DFT results

ordered Sn0.5Si0.5N [Ima2], at 10 GPa by DFT-r2SCAN -> volume per atom 11.9 A^3/atom
CSbZr6 [R-3] by DFT-r2SCAN -> volume per atom 21.0 A^3/atom
AuCu2In4 [C2/m] by DFT-r2SCAN -> volume per atom 20.6 A^3/atom
Ti4W5 [I4/mmm], under uniaxial strain of +3.6% in the [100] direction by PET-MAD-S 1.6 (machine-learned potential) -> volume per atom 16.4 A^3/atom
AlIn5N3Sb3 [Amm2] by MACE-MPA-0 (machine-learned potential) -> volume per atom 21.8 A^3/atom
Ge2O6Sn3Zn [P4mm] by rVV10 -> volume per atom 16.9 A^3/atom
AlInSe6Zn3 [R3] by MACE-MPA-0 (machine-learned potential) -> volume per atom 25.7 A^3/atom
Ag3Au2Ca2 [C2/m] by PET-MAD-S 1.6 (machine-learned potential) -> volume per atom 21.7 A^3/atom
CoFePd4Pt10 [C2/m] by PET-OMat-S (machine-learned potential) -> volume per atom 15.4 A^3/atom
Au2SrZn2 [P4/nmm] by DFT-r2SCAN -> volume per atom 21.3 A^3/atom
Mg2Nb2O8Sr [R3m] by DFT-r2SCAN -> volume per atom 13.9 A^3/atom
ordered Mg0.5Cd0.25Zn0.25Te [I-42m] by DFT-r2SCAN -> volume per atom 32.7 A^3/atom
Co8NiPd [P3m1] by PET-OMat-S (machine-learned potential) -> volume per atom 11.4 A^3/atom
PSiTe2Ti2 [P-4m2] by optB88-vdW -> volume per atom 20.7 A^3/atom
K2ScAlF4Cl4 [I4/mmm] by SG4 -> volume per atom 20.2 A^3/atom
Ti2VAu [Ama2] by vdW-DF3-opt1 -> volume per atom 15.3 A^3/atom
Na3NbO8 [I-42m] by DFT-r2SCAN -> volume per atom 12.2 A^3/atom
In2PdRh [P4/mmm], initial symmetry P4/mmm, configuration 2 by DFT-HSE06 -> volume per atom 16.9 A^3/atom
rock-salt ThN [Fm-3m] by MS2 -> volume per atom 16.9 A^3/atom; vs experimental value: volume 17.07 Å³/atom (diffraction)
CPbV3 [Cmcm], at 8 GPa by DFT-PBEsol -> volume per atom 13.3 A^3/atom
Mg2ZnO3 [P21/m] by r2SCAN+rVV10 -> volume per atom 11.0 A^3/atom
HfZr3STe7 [P3m1], at 4.5 GPa by rev-vdW-DF2 -> volume per atom 25.9 A^3/atom
LiNi4Sc [F-43m] by OFR2 -> volume per atom 12.4 A^3/atom
CoIn2O6Ti [R3], ε_biax = +2.25% in the (0001) plane by PET-OMat-S (machine-learned potential) -> volume per atom 12.2 A^3/atom